Simulation summary

| Compound | Space group | System | Functional | Remark | Ionization potential [eV] | lab value |
|---|---|---|---|---|---|---|
| potassium zinc arsenide K₄ZnAs₂ | R-3m, no. 166 | (11-20)-oriented surface, film 8.5 angstroms in thickness | PBE0@PBE | - | 3.6 | - |
| rutile GeO₂ (110) | P4₂/mnm, no. 136 | film 6.3 angstroms in thickness | DFT-PBEsol | - | 8.1 | - |
| MgZnTe2 | R3m | (11-20) surface, 11.0 Å film | HSE06@PBE | - | 5.9 | - |
| indium gallium sulfide InGaS₂ | R3m, no. 160 | 2D form, 4-layer slab | DFT (LDA) | doubtful | 5.1 | - |
| Ga₃PAs₂ (10-10) | P6₃mc, no. 186 | film 6.8 angstroms in thickness | HSE06@PBE | - | 5.4 | - |
| wurtzite CdS (11-20) | P6₃mc, no. 186 | film 4.1 angstroms in thickness | DFT-PBEsol | - | 6.2 | CdS (P63mc): ionisation energy 7.26 eV (photoemission) |
| Sn2Pt2S7Se | Cm | sheet, 1 layer | PBE+D3(BJ) | doubtful | 6.3 | - |
| sodium beryllium arsenide NaBeAs | P6₃/mmc, no. 194 | (11-20)-oriented surface, film 5.7 angstroms in thickness | SCAN | - | 4.7 | - |